{"compound": "Ba2YAuO6", "space_group": "Fm-3m", "method": "HSE06+BSE", "electron–hole binding energy of the lowest direct excitonic state [eV]": 1.085}
{"compound": "GeSi", "space_group": "P6_3mc", "system": "(10-10)-plane biaxial strain: +1%", "method": "revTPSS", "E(ε) − E(0) [meV/atom]": 2.402, "average of the two in-plane principal stresses (tension taken as positive) [GPa]": 1.786}
{"compound": "molybdenum monophosphide", "space_group": "Cmcm", "measured": "MoP (P-6m2): band gap = 0 eV (a metal, no gap)", "method": "PBEsol+DMFT", "calculated band-gap energy [eV]": 0.0}
{"compound": "K2NbO6Ti", "space_group": "Fm-3m", "method": "MACE-MPA-0 (machine-learned potential)", "ΔE_f [eV/atom]": -2.5}
{"compound": "HgSe2Te2Zn3", "space_group": "R3m", "system": "uniaxially strained by +2% along [1-100], zero transverse strain", "method": "DFT (PBEsol)", "E(ε) − E(0) [meV/atom]": 2.542, "σ (uniaxial, tension positive) [GPa]": 1.539}
{"compound": "GaPS2Se2", "space_group": "P1", "method": "HISS", "calculated lowest direct bandgap [eV]": 3.780}
{"compound": "Fe2Ge2La", "space_group": "I4/mmm", "system": "ε_[100] = +0.8%, uniaxial", "method": "DFT (r2SCAN)", "remark": "without LO-TO splitting", "maximum zone-center phonon frequency (no LO-TO splitting) [cm-1]": 316}
{"compound": "MgRbSb", "space_group": "P4/nmm", "method": "DFT (PBEsol)", "elastic tensor component C13 [GPa]": 13.07, "elastic tensor component C33 [GPa]": 31.45, "elastic tensor component C44 [GPa]": 9.85, "Poisson's ratio (Voigt–Reuss–Hill average)": 0.241, "longitudinal wave speed c_L in a polycrystal [km s⁻¹]": 3.250, "v_t (polycrystal) [km s⁻¹]": 1.898}
{"compound": "MoSi2Ti3", "space_group": "Cmmm", "method": "hybrid DFT (HSE06)", "remark": "without LO-TO splitting", "maximum zone-center phonon frequency (no LO-TO splitting) [cm-1]": 382}
{"compound": "CdMgTe3Zn", "space_group": "R3m", "method": "DFT (PBEsol)", "elastic Debye temperature θ_D [K]": 179.0}
{"compound": "Ru3Ta", "space_group": "I4/mmm", "method": "DFT (r2SCAN)", "electron-phonon resistivity at 300 K [μΩ cm]": 19}
{"compound": "Cl8InK2Tl", "space_group": "I-4", "method": "DFT (PBEsol)", "atomic volume [Å^3/atom]": 30}